[DFT-PBEsol] cadmium aluminum sulfide (CdAl2S4) (space group I-4, tetragonal), with the lattice vectors of CdAl2Se4 (remark: without LO-TO splitting): top optical phonon = 398 cm-1; vs experimental value: unstrained CdAl2S4 (I-4): highest zone-centre phonon 446.9 cm⁻¹ (single crystal, Raman scattering at room temperature)